With r²SCAN, we obtain for TiCrAs2 in Pmma a volume of 17 Å³/atom. Measurements on Sc3FeC4 (Immm) find a volume of 11.16 Å³/atom (293 K, diffraction). Calculations on Sc₃FeC₄ in Immm with r²SCAN yield a volume of 11 Å³/atom. Calculations on Cu₂SeCl in I-42d with HSE06 yield a volume of 21 Å³/atom. Calculations on SrPd in Pm-3m with r2SCAN+rVV10 yield a volume of 25 Å³/atom.